Computed values

In3Ag2Co2Sb3 (space group P3m1, #156) by PET-OMat-S (machine-learned potential) -> Hill-averaged shear modulus G_H 22.96 GPa, Young's modulus E in the Hill approximation 61.62 GPa, elastic stiffness constant C11 95.86 GPa, elastic stiffness constant C12 54.58 GPa, elastic stiffness constant C13 50.69 GPa, elastic stiffness constant C33 82.64 GPa
α-Li3N, biaxial ε_∥ = +1%, (0001) plane by AM05 (remark: doubtful) -> static k value 11; vs measured: unstrained Li3N (P6/mmm): static permittivity = 10.5 (in the basal plane, infrared reflectivity)
HfZr2NiSi4 (space group Pm, #6), ε_biax = -2.25% in the (010) plane, all other strains zero by DFT-PBEsol -> N(E) within ~0.2 eV of E_F 0.475 states/eV per atom, energy relative to the unstrained structure 16.16 meV atom⁻¹, mean biaxial stress (tension positive) -7.535 GPa
Mn5Ir (space group Cmmm, #65) by DFT-PBEsol -> formation energy from the elements -0.1 eV/atom
HfSnPtSe6 (space group P3m1, #156), cell parameters taken from HfSnPtS6 by rev-vdW-DF2 -> N(E) within ~0.2 eV of E_F 0.173 states/eV per atom
Mo6Pt7 (space group R-3m, #166) by DFT-HSE06 -> N(E) within ~0.4 eV of E_F 0.602 states/eV per atom
HfSiO4 (space group Cmmm, #65), biaxial ε_∥ = -2.4%, (010) plane by DFT-PBEsol (remark: doubtful: two programs disagree under PBEsol) -> energy relative to the unstrained structure 31.14 meV atom⁻¹
LaNi2S4 (space group I41/a), spins alternating (110) planes by DFT-HSE06 (remark: doubtful) -> theoretical electronic band gap 1.0 eV
Cd2Zn3SSe4 (space group R3m, #160) by r2SCAN0 -> theoretical minimum direct band gap 2.800 eV
NaBiZr2O6 (space group C2/m, #12) by DFT-HSE06 -> theoretical electronic band gap 4.3 eV
LiNbSe3 (space group R-3) by PBEsol+DMFT -> theoretical electronic band gap 0.5 eV
LaYAl2O6 (space group Imm2, #44) by DFT-PBEsol -> calculated density 5.990 g/cm^3, mean nearest-neighbour (NN) spacing 1.979 Å, a-axis lattice constant 5.284 Å, unit-cell edge length b 7.464 Å, unit-cell parameter c 5.310 Å, avg. NN distance at the Y site (5 neighbors) 2.333 Å
C14H12N2S4 (space group P-1, #2), 2 GPa by HSE06+D3 -> theoretical minimum direct band gap 1.662 eV, orientationally averaged effective hole mass (harmonic average) 3.259 mₑ
BaLi4Y4 (space group I4/mmm) by DFT-PBEsol (remark: without LO-TO splitting) -> highest-frequency Γ mode without LO–TO splitting 308 cm-1
NbMoCo6 (space group P4/mmm) by MACE-MPA-0 (machine-learned potential) -> atomic volume 12 Å^3/atom
InGeP (space group P63mc, #186), biaxial ε_∥ = -1.5%, (11-20) plane by DFT-PBEsol -> reflectance at 589 nm 68.86 %, index of refraction at 589 nm 3.108, imaginary refractive index (589 nm) 4.800, index of refraction at 193 nm 0.539, imaginary refractive index (193 nm) 2.337
S (space group Pnnm), +1.5% biaxial strain in the (001) plane by evGW0@r2SCAN -> theoretical electronic band gap 3.9 eV; vs measured: unstrained S (Fddd): band gap = 2.6 eV (300 K)
Ba2PtCuSb2 (space group P-6m2, #187) by DFT-HSE06 -> bulk modulus K 54 GPa
Sc3Ni (space group Cmcm, #63), biaxial ε_∥ = -1.5%, (001) plane by DFT-r2SCAN -> N(E) within ~0.2 eV of E_F 1.189 states/eV per atom, energy relative to the unstrained structure 3.619 meV atom⁻¹, mean biaxial stress (tension positive) -1.801 GPa
Cs2TlAlCl6 (space group Fm-3m), -1.5% biaxial strain in the (111) plane by DD-PBE0 -> theoretical minimum direct band gap 6.330 eV
Fe5Ge (space group P4/mmm, #123) by PBEsol+DMFT -> long-time d-shell moment in the paramagnet (maximum over sites) 2.203 μB, max. d-shell μ_inst 2.557 μB
ScCoC (space group P42/mmc, #131), FM ordering by r2SCAN+SOC (remark: doubtful) -> largest local spin magnetic moment μ_spin 1.019 μB
SrB2PbO6 (space group R-3, #148), biaxial ε_∥ = +1.5%, (0001) plane by EV93 -> theoretical electronic band gap 2.4 eV
CaAg2PbSSe3 (space group P1, #1) by DFT-PBEsol -> N(E) within ~0.2 eV of E_F 0.480 states/eV per atom
ZnInAsS (space group R3m, #160) by DFT-HSE06 -> atomic volume 24 Å^3/atom
CH8N4O4Te (space group P-1, #2) by rVV10 (remark: without LO-TO splitting) -> highest-frequency Γ mode without LO–TO splitting 3456 cm-1
γ-MoC by DFT-PBEsol -> θ_D from the mean sound velocity 817.2 K; vs measured: MoC (phase not stated): Debye temperature = 620 K
BaMg2AgSi (space group I4mm, #107), biaxial ε_∥ = +3%, (001) plane by DFT-r2SCAN -> relative change in the (001) interplanar spacing -2.854 %
Co3Ni (space group P63/mmc, #194) by TPSS -> net magnetization 1.4 μ_B/atom
Ba2AcLaO4I2 (space group Pm, #6), Amm2 ordered phase, 76% dissimilar pairs by DFT-HSE06 -> energy difference ΔE with respect to the Amm2 arrangement having 53% dissimilar-atom pairs -11.37 meV atom⁻¹
Cu2V2Se3S3 (space group Pm, #6), uniaxial strain ∥ [001]: +1.5% by rev-vdW-DF2 -> atomic volume 18 Å^3/atom
HfZrSiO6 (space group I4mm, #107) by RPA@r2SCAN -> formation energy from the elements -2.9 eV/atom